Computed values

* Ti5Pb3 in P6_3/mcm, uniaxial strain ε = +2.4% along [0001]: DFT-PBEsol calculated bandgap energy 0.0 eV
* SrCuO2 in P4/mmm, at the lattice parameters of SrAgO2: mBEEF near-Fermi-level density of states (DOS, window half-width ≈ 0.2 eV) 0.226 states/eV per atom, avg. Fermi velocity v_F 5.790 10⁵ m/s
* Pt7Cu in Fm-3m, uniaxial strain ε = +1% along [111]: hybrid DFT (HSE06) near-Fermi-level density of states (DOS, window half-width ≈ 0.2 eV) 0.668 states/eV per atom
* dicobalt germanide (Co2Ge) in Pnma, ferromagnetic order: HSE12s calculated bandgap energy 0.0 eV; vs experimental value: Co2Ge (hexagonal, P63/mmc): band gap 0 eV (metallic, no gap)
* Ga4AlAs3Sb2 in Imm2, at 0.5 GPa: DFT (r2SCAN) reciprocal of the direction-averaged inverse hole effective mass 0.117 m0
* carbon diselenide (CSe2) in P4_2/mnm, at 1 GPa: HISS (remark: doubtful) reciprocal of the direction-averaged inverse hole effective mass 0.702 m0
* U2NiHgSn2 in P-6m2: SOGGA11 near-Fermi-level density of states (DOS, window half-width ≈ 0.2 eV) 1.565 states/eV per atom, highest spin moment of any atom 0.000 μB
* A15 V3Pt, uniaxial strain ε = -3% along [111]: MACE-MPA-0 (machine-learned potential) volume per atom 14 Å³/atom; vs experimental value: unstrained V3Pt (Pm-3n): volume 13.95 Å³/atom (diffraction)